Computed values

Li3AgCu2P2S8 (C2) by PET-OMat-S+D3(BJ) (machine-learned potential) => atomic volume 18.3 Å³ per atom
rutile iridium(IV) oxide by PET-OMat-S (machine-learned potential) => atomic volume 11.0 Å³ per atom; vs expt.: volume = 10.68 Å³/atom (diffraction)
ordered Sn0.6Ge0.4 (Imm2) by DFT-PBEsol => atomic volume 29.6 Å³ per atom
Cd2OS (Pmmn) by MACE-MPA-0 (machine-learned potential) => atomic volume 18.0 Å³ per atom
MoNi5 (Cmmm) by EAM (force field) => atomic volume 11.5 Å³ per atom
Rh3Cu2Ag2 (Cmcm) by DFT-r2SCAN => atomic volume 14.2 Å³ per atom
Ag2CdSnTeS2Se (Cm) by DFT-PBEsol => atomic volume 26.6 Å³ per atom
Mg3Y3CuGe2 (P-62m) by r²SCAN+D3(BJ) => atomic volume 21.1 Å³ per atom